Calculated properties

With PBEsol+U, we obtain for Ni2O4Si spinel a largest local magnetic moment (spin contribution) of 1.793 μB. Measurements on Ni2O4Si (Pnma) find an ordered moment of 2.08 μB (for Ni, the larger of two sites' moments, at 2 K, by neutron diffraction, on a powder).

With GGA-PBEsol, we obtain for the (11-20) surface of O6OsRuSr [No. 149] (10.5 Å thin film) (remark: doubtful) a largest local magnetic moment (spin contribution) of 0.588 μB.

With GGA-PBEsol, we obtain for a (001)-oriented film of F2Fe (~10 Å thick, outermost F replaced by Br) a largest local magnetic moment (spin contribution) of 3.573 μB.

Calculations on breathing pyrochlore Cr4CuInS8 with r2SCAN+rVV10 yield a largest local magnetic moment (spin contribution) of 2.909 μB. When it is measured, the ordered moment is 2.54 μB (A-site ordered spinel (breathing pyrochlore), for Cr, 2 K, powder neutron diffraction).

With DD-RSH-CAM, we obtain for the point defect Pd_Sb in Sb2Se2Te [No. 166] (1-in-14 replacement) a largest local magnetic moment (spin contribution) of 0.787 μB.

With PBEsol+SOC, we obtain for the (100) surface of Co2PtW [No. 119] (3.7 Å thin film) (remark: doubtful: the result may owe much to the strain of another method's geometry) a largest local magnetic moment (spin contribution) of 1.637 μB.

With LDA+SOC, we obtain for K2O4OsRb [No. 119] a largest local magnetic moment (spin contribution) of 0.510 μB and a maximum on-site orbital magnetic moment (absolute value) of 0.060 μB.

With GGA-PBEsol, we obtain for the (100) surface of NpRu2Si2 [No. 139] (4.1 Å thin film) (remark: doubtful: the result may have an error that comes from the set-up or the analysis) a largest local magnetic moment (spin contribution) of 3.346 μB.

With GGA-PBEsol, we obtain for the (11-20) surface of TlNiGaF6 [P312] (10.4 Å film) a largest local magnetic moment (spin contribution) of 1.670 μB.

Calculations on IrNiO6Ra2 [No. 225] with r²SCAN yield a largest local magnetic moment (spin contribution) of 1.753 μB.

With HSE12s, we obtain for HfN5VZr3 [No. 107] (remark: not the ground state) a largest local magnetic moment (spin contribution) of 2.211 μB.

Calculations on CuMnGaS3 [P1] with SOGGA yield a largest local magnetic moment (spin contribution) of 3.969 μB.

With r2SCAN+D3(BJ), we obtain for the point defect Se_Cl (site 2 of 3) in BiCl6Y [No. 5] (1-in-24 replacement) (remark: doubtful) a largest local magnetic moment (spin contribution) of 0.706 μB.

Calculations on the (001) surface of Cs2F4V [No. 139] (14.6 Å thin film) with vdW-DF2 (remark: not the ground state; doubtful: the k-mesh, or the interpolation on it, may be too coarse) yield a largest local magnetic moment (spin contribution) of 2.626 μB.

Calculations on the point defect Lu_i^0 in LuO6Ra2Sb [No. 225] (supercell size: 30 atoms) with GGA-PBEsol yield a largest local magnetic moment (spin contribution) of 0.072 μB.

With PBEsol+U, we obtain for a (001)-oriented film of Tm (~8 Å thick, outermost Tm replaced by Y) a largest local magnetic moment (spin contribution) of 1.091 μB.